First-principles data

Calculations on antiperovskite Ca3SnO in #221 with HSE06 yield a computed minimum direct band gap of 0.35 eV.
Calculations on the Pd-Tl-Pb compound Pd9Tl2Pb in #123 with r2SCAN yield a net magnetization of 0.00 μB per atom.
Calculations on titanium tungsten boride (TiW2B4) in #131 with r2SCAN yield a net magnetization of 0.00 μB per atom.
With evGW0 from r2SCAN, we obtain for barium dihydroxide in #164 an Eg^dir (evGW₀) of 7.06 eV.
With r2SCAN, we obtain for the Y-Al compound YAl4 in #65 a volume per atom of 19.3 Å³/atom.
Calculations on vacant triply coordinated oxygen site next to a single Sn atom in HfO2 with Δμ(O) set to −3.9 eV with HSE06 yield a thermal trap depth of the first electron of 2.30 eV, a defect relaxation energy for the first captured electron of 1.68 eV, a U (correlation energy) of -0.621 eV and an E_bind of 0.417 eV.
With r2SCAN, we obtain for BaIr2Ga2 in I4/mmm a ρ of 10.68 g/cm^3, an E_coh of 4.97 eV/atom and a density of states at the Fermi energy of 0.23 per eV per atom.
Calculations on NaLaSiSe4 in I-4 with r2SCAN+rVV10 yield a computed band gap of 1.72 eV.
With VASP (PBE), we obtain for zinc in Al14Ga22N36 a trap level above the valence band edge of 0.3615 eV, a barrier to non-radiative hole capture of 0.181 eV, a DLTS signal peak temperature Tp of 193 K and an emission energy of 3.66 eV.
With r2SCAN+rVV10, we obtain for Ca2MgO2Br2 in P3m1 a formation enthalpy of -2.40 eV/atom.
With r2SCAN, we obtain for ZrIrSn in F-43m a formation enthalpy of -0.82 eV/atom.
With r2SCAN+rVV10, we obtain for CuAlSeS in #26 a ρ of 4.24 g/cm^3, an energy relative to competing phases of 10 meV per atom and an E_coh of 4.26 eV/atom.
Calculations on CuI doped with zinc (10^15 cm⁻³) and silver (10^19.5 cm⁻³) at a growth temperature of 300 °C and an anion share of 0.85 with VASP (PBEsol with hybrid band edges) yield a log10 of the p-type carrier density in 1/cm³ of 19.14, an acceptor ionization energy EA of 0.150 eV and a log10 of the number of compensating elementary charges per cm³ of 17.58.
With r2SCAN+rVV10, we obtain for a (103) slab of barium silicide (Ba5Si3) in #140 a specific surface energy of 0.65 J/m^2.
With vdW-DF3-opt2, we obtain for Pb3(BO3)2 in #12 a net magnetization of 0.00 μB per atom.
Calculations on GaN: GaN with 3 N removed, in charge state +2, structure f772fb with our DFT code (PBEsol) yield an E − E_initial of -0.28 eV.
Calculations on vanadium osmium boride (VOsB4) in #194 with r2SCAN yield a ρ of 9.17 g/cm^3, an energy relative to competing phases of 286 meV per atom, an E_coh of 6.48 eV/atom and a density of states at the Fermi energy of 0.41 per eV per atom.
With r2SCAN+rVV10, we obtain for tetragonal lead tetrafluorostannate a formation enthalpy of -2.53 eV/atom.
With band alignment (HSE06, as a correction to r2SCAN+rVV10), we obtain for TlPbPO4 (001) in #62 (against: CdTe) a conduction-band discontinuity with respect to CdTe (HSE06 hybrid functional, lowest-energy surface) of 2.55 eV, a HSE06 hole injection barrier from CdTe at the lowest-energy surface of 0.5 eV and a lower of the HSE06 electron and hole injection barriers from CdTe of 0.50 eV.
With r2SCAN, we obtain for AlN in R-3 a volume per atom of 11.8 Å³/atom. Experimentally, AlN (P63mc) has a volume of 10.43 Å³/atom (diffraction).
With r2SCAN, we obtain for lead dichloride in #225 a ρ of 5.37 g/cm^3, an energy relative to competing phases of 19 meV per atom and an E_coh of 3.18 eV/atom. Measurements on PbCl2 (Pnma) find a cohesive energy of 191.2 kcal/mol, or 2.764 eV per atom. Measurements on PbCl2 (orthorhombic, Pnma) find a density of 5.9 g/cm³ (298 K).
With r2SCAN+rVV10, with faces that PET-OMat relaxed and DFT didn't, we obtain for LiYS2 in P-3m1 (face: (0 0 1)) a formation energy of a 5 nm nanoparticle (slabs relaxed with an MLIP only) of -2.002 eV/atom.
Calculations on calcium magnesium bismuth telluride (Ca3Mg2Bi2Te2) in #166 with r2SCAN yield a volume per atom of 31.2 Å³/atom.
With r2SCAN, we obtain for the Zr-Ga compound ZrGa in #141 a bulk modulus B of 123 GPa.